{"compound": "Ca5NbO6", "space_group": "C2/m", "method": "SevenNet-l3i5 (machine-learned potential)", "frequency of the lowest Γ-point optical mode (negative values denote imaginary frequencies) [cm-1]": 135.0}
{"compound": "NaBaLaWO6", "space_group": "F-43m", "method": "BLYP", "remark": "doubtful: it includes the strain energy of another functional's geometry", "formation energy per atom [eV per atom]": -2.71}
{"compound": "InGaAlSbP4", "space_group": "Pm", "method": "PET-OMat-S (machine-learned potential)", "cell volume per atom [Å³ per atom]": 24.1}
{"compound": "Sc2AgGa3", "space_group": "Pmm2", "system": "at 16 GPa", "method": "hybrid DFT (HSE06)", "near-Fermi-level density of states (DOS, window half-width ≈ 0.2 eV) [states/eV per atom]": 0.389}
{"compound": "Ta4Se3S5", "space_group": "Cm", "method": "rVV10", "bulk modulus B [GPa]": 45}
{"compound": "GaAlPSb", "space_group": "Pmm2", "method": "DFT (LDA)", "cell volume per atom [Å³ per atom]": 23.8}
{"compound": "Ga2CS", "space_group": "P-4m2", "method": "PET-OMAD-S+D3(BJ) (machine-learned potential)", "remark": "without LO-TO splitting", "highest phonon wavenumber at q = 0 (without LO–TO splitting) [cm-1]": 662}
{"compound": "RbAlSiO4", "space_group": "I-4", "method": "DFT-PBEsol", "formation energy per atom [eV per atom]": -2.84}
{"compound": "V2W2CN", "space_group": "I-4m2", "method": "SevenNet-l3i5 (machine-learned potential)", "cell volume per atom [Å³ per atom]": 11.7}
{"compound": "SnHgS2", "space_group": "P3m1", "system": "+0.5% axial strain in the [11-20] direction", "method": "r²SCAN+SOC", "remark": "doubtful: it relaxed to a cell whose proportions differ from the given one's by over 8%", "energy relative to the unstrained structure [meV per atom]": 0.161, "uniaxial stress (tension positive) [GPa]": 0.375}
{"compound": "CsCl-type VRu", "method": "DFT-PBEsol", "cell volume per atom [Å³ per atom]": 13.1, "lab value": "volume 13.37 Å³/atom (diffraction)"}
{"compound": "AuAs", "space_group": "P-3m1", "method": "DFT (r2SCAN)", "ρ × λ parallel to the c axis [10⁻¹⁶ Ω m²]": 16.56}